First-principles data

Formula; Symmetry; Method; Remark; Result; lab value
tetragonal Hf2FeCo5B2; P4/mbm, no. 127; DFT-r2SCAN; -; E_f -0.43 eV/atom; -
hexagonal TbAu2TlAs2; P6_3/mmc, no. 194; DFT-r2SCAN; 4f levels left out; calculated energy gap 0.00 eV; -
cubic Pt7Al (111); Fm-3m, no. 225; DFT-r2SCAN; -; surface energy σ 1.64 J m-2; -
SnAs; P63/mmc; r²SCAN+rVV10; -; net spin moment 0.00 Bohr magnetons per atom; -
monoclinic GeTa4Mo4Se15; Cm, no. 8; DFT-r2SCAN; -; "shear modulus 21 GPa; Young modulus 52 GPa"; -
monoclinic WFeAs4; P2_1/c, no. 14; DFT (LDA); -; "shear modulus 81 GPa; Young modulus 207 GPa"; -
CsNO3; Pa-3; DFT-r2SCAN; -; mean atomic volume 18.3 Å³ per atom; CsNO3 (P31): volume = 18.00 Å³/atom (diffraction)
orthorhombic bismuth triiodide; Cmcm, no. 63; DFT-HSE06; -; "calculated smallest direct gap 2.79 eV; calculated band gap with SOC 1.57 eV"; BiI3 (R-3): smallest direct gap = 1.96 eV (single crystal, spectroscopic ellipsometry), optical gap = 1.68 eV (UV-Vis)